DFT results

TiWO4 in P2/c by r2SCAN => volume per atom 11 Å³/atom
Mg3VO4 in Cmmm by HSE06 => calculated E_g 3.3 eV
Ac2Si3O9 in I23 by r2SCAN => net spin moment 0.0 μ_B/atom
Na7VO6 in P213, (201) face by r2SCAN (remark: perhaps lowered by a distortion) => surface energy σ 0.6 J/m^2
Ti15Mo6Al7 in R-3 by PBEsol => ΔH_f -0.3 eV atom⁻¹
Y2IrSe5 in P21/m by r²SCAN+rVV10 => ΔH_f -1.4 eV atom⁻¹
CoTiW2S6 in P3m1 by r²SCAN+rVV10 => volume per atom 17 Å³/atom
Bi2Sb in R-3m by r²SCAN+rVV10 => ΔH_f 0.0 eV atom⁻¹
WMnCo2 in P3m1 by r2SCAN => density ρ 11.93 g/cm^3, energy relative to competing phases 200 meV atom⁻¹, cohesive energy (E_coh) 5.08 eV atom⁻¹, total density of states (TDOS) at E_F 0.93 per eV per atom
ZrAs2O5 in C2/c by PET-MAD, harmonic, on a structure that the potential relaxed and DFT didn't => lowest Γ-point optical phonon frequency from a machine-learned potential (negative if imaginary) -38 1/cm, highest Γ-point phonon frequency without LO-TO splitting (machine-learning potential) 794 1/cm, lowest phonon frequency at cell-doubling wavevectors from a machine-learning potential (negative if imaginary) -16 1/cm, MLIP minimum phonon frequency ω_min (negative if imaginary, otherwise 0) -38 1/cm, maximum phonon frequency (machine-learning potential) 890 1/cm
Ba3In2F12 in P4/mbm, start: r²SCAN by GW (G₀W₀@r²SCAN) => calculated E_g 8.9 eV
Li3MoO5 in R-3m by HSE06 => calculated E_g 3.5 eV
LiBSe2O8 in P-4 by AFQMC on cohesion (against r²SCAN) => cohesive energy correction ΔE_coh from AFQMC -0.02 eV atom⁻¹
Na5PI2 in R-3m by r2SCAN => modulus of rigidity 10 GPa, modulus of elasticity in tension 25 GPa
Pb4PdTi3O11 in P4mm by a learned potential, on a structure that the potential relaxed and DFT didn't => volume of the MLFF-optimized structure without DFT optimization 13.87 Å³/atom, MLIP formation energy (MLIP-relaxed structure, no DFT relaxation) -2.072 eV atom⁻¹, MLIP energy above competing phases (MLIP-relaxed structure, no DFT relaxation) 62 meV atom⁻¹
PbSn6GeS8 in R3 by HSE06 => calculated E_g 1.8 eV
TiFeRh3ZnGa2 in Pmm2 by r2SCAN => density ρ 9.49 g/cm^3, energy relative to competing phases 59 meV atom⁻¹, cohesive energy (E_coh) 4.73 eV atom⁻¹, total density of states (TDOS) at E_F 0.22 per eV per atom
NiP2O6 in C2/c by r2SCAN => volume per atom 11 Å³/atom
CaMnO(SeO3) in P-1 by r²SCAN+U => density ρ 3.85 g/cm^3, energy relative to competing phases 110 meV atom⁻¹
CuHgPCl in P21/c by r²SCAN+rVV10 => density ρ 6.31 g/cm^3, energy relative to competing phases 65 meV atom⁻¹, cohesive energy (E_coh) 2.81 eV atom⁻¹
CaAg2F8 in P4/mcc by r2SCAN => net spin moment 0.0 μ_B/atom
In3NbS6 in Cm by r²SCAN+rVV10 => ΔH_f -0.9 eV atom⁻¹
Ca5Fe2(CO3)8 in P1 by r2SCAN => maximum local magnetic moment 3.91 Bohr magnetons, saturation magnetization 0.00 T, energy advantage of parallel spin alignment over the best alternative arrangement -22 meV per magnetic atom
FeRu2S6 in Pca21, no spin by r²SCAN+rVV10 => volume per atom 14 Å³/atom
Ti2SnO4 in Pmma by r²SCAN+U+rVV10 => ΔH_f -2.8 eV atom⁻¹
BiPtO4 in P1 by r²SCAN+rVV10 => net spin moment 0.0 μ_B/atom
NiHf2O6 in Pbcn by r²SCAN+U => net spin moment 0.0 μ_B/atom
MgSnSe in P4/nmm by r²SCAN+rVV10 => volume per atom 23 Å³/atom
Ti9PbSi2C6 in P-3m1 by r2SCAN => incompressibility 177 GPa
ScTi4Mn2 in I4/mmm by r2SCAN => net spin moment 0.0 μ_B/atom
Ni4B3 in C2/c by r2SCAN => volume per atom 8 Å³/atom; vs observed: volume 8.52 Å³/atom (diffraction)
Fe11O16 in P-4m2 by r²SCAN+U => volume per atom 11 Å³/atom